First-principles data

compound  symmetry  case  functional  atomic volume [A^3/atom]  lab value
Pd$_{3}$BiO$_{6}$  Cmmm  -  r2SCAN  12.4  -
V$_{64}$BC$_{15}$  I$\bar{4}$m2  no spin  r2SCAN  11.8  -
Ta$_{2}$Ti$_{3}$B$_{6}$  Cmmm  -  r2SCAN  10.2  -
Zr$_{3}$Mg  Pm$\bar{3}$m  -  r2SCAN+rVV10  22.2  -
CsLaCdSe3  Cmcm  -  r2SCAN+rVV10  33.5  -
SnGe$_{7}$Si$_{16}$S$_{48}$  C2  -  r2SCANh  22.9  -
NiFe$_{4}$  R$\bar{3}$m  -  r2SCAN  11.7  -
YSc2O4  Cmcm  -  r2SCAN+rVV10  11.8  -
Cu$_{4}$BaS$_{4}$  I4/m  -  r2SCAN  18.8  -
Hf36CuSi17C18  P-6m2  -  r2SCAN  15.5  -
HgGaSbTe  Pmn21  -  r2SCAN+rVV10  31.3  -
B₄Ni₃O₁₀Zn  P1, No. 1  -  r2SCAN+U  9.4  -
NbSn$_{16}$Ca$_{7}$O$_{32}$  Cm  -  r2SCANh  15.1  -
NiTc$_{2}$U  I4/mmm  no spin  r2SCAN  15.1  -
Al$_{4}$CdP$_{4}$Se  Cm  -  r2SCAN+rVV10  21.7  -
Ni$_{7}$Mg$_{24}$PbO$_{32}$  Pm$\bar{3}$m  -  r2SCAN+U  9.6  -
spinel trinickel tetrasulfide  -  -  r2SCAN  14.9  volume = 16.05 Å³/atom (diffraction)
ScVSi  Pmmn  -  r2SCAN+rVV10  16.4  -
Nb$_{5}$Ca$_{2}$O$_{9}$  P4/mmm  -  r2SCAN  12.7  -
half-Heusler RuZrSb  -  -  PBEsol  20.5  -
Heusler SnNi$_{2}$Mg  -  -  r2SCAN  14.2  volume = 14.17 Å³/atom (diffraction)
NaCeS2  R-3m  -  r2SCAN  24.9  -
AgPb27Ti2O33  P1  -  r2SCAN+rVV10  18.1  -
V$_{2}$Bi$_{24}$O$_{41}$  P222  -  PBE0  16.4  -